When N<sub>4</sub>Nb<sub>3</sub>Zr (I4/mmm) is calculated with HSEsol, the DOS near E<sub>F</sub> (about ±0.2 eV) is 0.389 states/eV per atom.
We ran PBEsol on HgPb<sub>5</sub>Se<sub>6</sub> (C2/m) and found that its V/N is 27.5 Å3/atom.
When BCTi<sub>2</sub> (P-3m1) is calculated with SCAN+rVV10, the DOS near E<sub>F</sub> (about ±0.4 eV) is 0.349 states/eV per atom.
We ran r²SCAN on Ta<sub>3</sub>W<sub>5</sub> (Pmm2) and found that its mass density is 18.00 g/cm³, its average nearest-neighbor distance is 2.631 angstrom, its cell parameter a is 5.122 angstrom, its unit-cell parameter b is 5.137 angstrom, its c lattice constant is 5.125 angstrom and its average Ta-site bond length (14 nearest neighbors) is 2.980 angstrom.
When Al<sub>4</sub>AsP<sub>2</sub>Sb (Amm2) ((001) biaxial strain, ε = -0.75%) is calculated with PBEsol, the energy difference ΔE with respect to the unstrained lattice is 0.920 meV atom⁻¹ and the half-trace of the in-plane stress tensor (compression negative) is -0.825 GPa.
When chalcopyrite ZnSiP2 (I-42d) (-3% uniaxial strain along [110], other dimensions held) is calculated with HSE12s, the calculated electronic band gap is 1.90 eV. When unstrained ZnSiP2 (I-42d) is measured, the band gap is 2.07 eV (experimental pseudodirect gap quoted from Landolt-Börnstein).
We ran PBEsol on IrMo<sub>2</sub>Rh (P4/mmm) ((001) biaxial strain, ε = +2.4%) and found that its calculated electronic band gap is 0.00 eV.
We ran PET-OMat-S (machine-learned potential) on Ir2AlGa (Fm-3m) and found that its V/N is 14.0 Å3/atom.
We ran r²SCAN on Pb<sub>3</sub>S<sub>4</sub>SeSn<sub>2</sub> (R3m) and found that its V/N is 26.4 Å3/atom.
When Ca<sub>2</sub>CuZn (R3m) is calculated with r2SCAN+D3(BJ), the V/N is 27.0 Å3/atom.
When AgTi<sub>3</sub> (Pm-3n) (-3% (001) biaxial strain, out-of-plane dimension fixed) is calculated with PBEsol, the calculated electronic band gap is 0.00 eV.
We ran PBEsol on Nb<sub>2</sub>O<sub>8</sub>SiSr (C2/m) and found that its calculated electronic band gap is 4.11 eV.
When V4Pd (Fmmm) is calculated with HSE06, the wavenumber of the lowest-lying optical phonon at the Brillouin zone centre (negative if imaginary) is 31.90 cm^-1.
We ran HSE06 on AlAs<sub>3</sub>In<sub>3</sub>Sb (Cm) and found that its calculated electronic band gap is 0.48 eV.
When AlGa<sub>2</sub>InSb<sub>4</sub> (I-4) (+3% [110] uniaxial strain, lateral dimensions fixed) is calculated with r2SCAN+SOC, the energy difference ΔE with respect to the unstrained lattice is 7.840 meV atom⁻¹ and the uniaxial stress (+ tensile, − compressive) is 2.670 GPa.
We ran HSE06 on Hg<sub>2</sub>Pb<sub>2</sub>Se<sub>3</sub>Te (P3m1) and found that its average electron effective mass is 0.17 m₀.
We ran r²SCAN on Pb6HfO8 (Fm-3m) (remark: doubtful) and found that its harmonic average of the effective mass of holes over crystal directions is 0.389 m₀.
When β-germanium nitride (P6<sub>3</sub>/m) (at 15 gigapascals) is calculated with r2SCAN+D3(BJ)-ATM, the wavenumber of the lowest-lying optical phonon at the Brillouin zone centre (negative if imaginary) is 94.31 cm^-1, the relative permittivity ε<sub>r</sub> (electronic contribution, averaged over directions) is 4.559, the direction-averaged n(0) is 2.135 and the optical birefringence (extraordinary minus ordinary) is 0.034. Measurements on Ge3N4 (Fd-3m) at ambient pressure find a refractive index of 2.4 (Brillouin scattering combined with laser ultrasonics).
When Al<sub>2</sub>Ga<sub>2</sub>SeTe<sub>5</sub> (Cm) is calculated with HSE06+D3(BJ), the calculated electronic band gap is 1.17 eV.
We ran PBEsol on HfSi3C4 (P-4m2) (on the lattice of TiSi3C4) and found that its wavenumber of the lowest-lying optical phonon at the Brillouin zone centre (negative if imaginary) is 109.2 cm^-1.
We ran r²SCAN on CdHgS<sub>3</sub>SeZn<sub>2</sub> (Amm2) ((100) biaxial strain, ε = +2.25%) and found that its energy difference ΔE with respect to the unstrained lattice is 8.186 meV atom⁻¹ and its half-trace of the in-plane stress tensor (compression negative) is 2.488 GPa.
We ran HSE06 on BaN<sub>2</sub>SrZn (I4mm) and found that its calculated smallest valence-to-conduction band gap at the same k-point is 1.579 eV.
When Ca<sub>2</sub>Pt<sub>3</sub>Si (R-3m) is calculated with r²SCAN (remark: without LO-TO splitting), the highest-frequency Γ mode without LO–TO splitting is 266 cm^-1.
We ran r²SCAN on ordered AlAs<sub>0.2</sub>Sb<sub>0.8</sub> (R3m) (+3% strain applied along the [1-100] axis) and found that its calculated electronic band gap is 0.62 eV.